When ordered InSb0.25P0.75 [P-43m] is calculated with HSE06, the computed band-gap energy is 0.67 eV.
When CsPrS2 [R-3m] is calculated with HSE06 (remark: 4f levels left out), the computed band-gap energy is 3.04 eV.
We ran r²SCAN+rVV10 on Ra3BiO [Pm-3m] and found that its computed band-gap energy is 0.00 eV.
When silicon monosulfide [Cmcm] is calculated with HSE06, the computed band-gap energy is 0.95 eV.
We ran HSE06 on ceria (CeO2) and found that its computed band-gap energy is 3.63 eV. Experimentally, it has a band gap of 3.2 eV (fluorite, single crystal, UV-visible absorption).
When Ag3Pb2Cl7 [Cm] is calculated with HSE06, the computed band-gap energy is 3.68 eV.
When YRhO3 [Pnma] is calculated with HSE06, the computed band-gap energy is 2.63 eV.
When Ba5V5O14 [P-3m1] is calculated with r2SCAN, the computed band-gap energy is 0.31 eV.
When Ca2CdAs2 [Cmc21] is calculated with HSE06+D3, the computed band-gap energy is 1.49 eV. Measurements on Ca2CdAs2 (Cmc21) find a band gap of 1.0 eV (UV/vis absorption).
When Ba2CrNbO6 [R-3m] is calculated with r2SCAN, the computed band-gap energy is 2.14 eV.
When MgHgZn2S4 [I-42m] is calculated with DD-RSH-CAM with spin-orbit coupling, the computed band-gap energy is 3.28 eV.
When LBO (LiB3O5) [Pna21] is calculated with r²SCANh, the computed band-gap energy is 8.12 eV. In the lab, LiB3O5 (Pna21) shows a band gap of 7.75 eV (298 K, direct).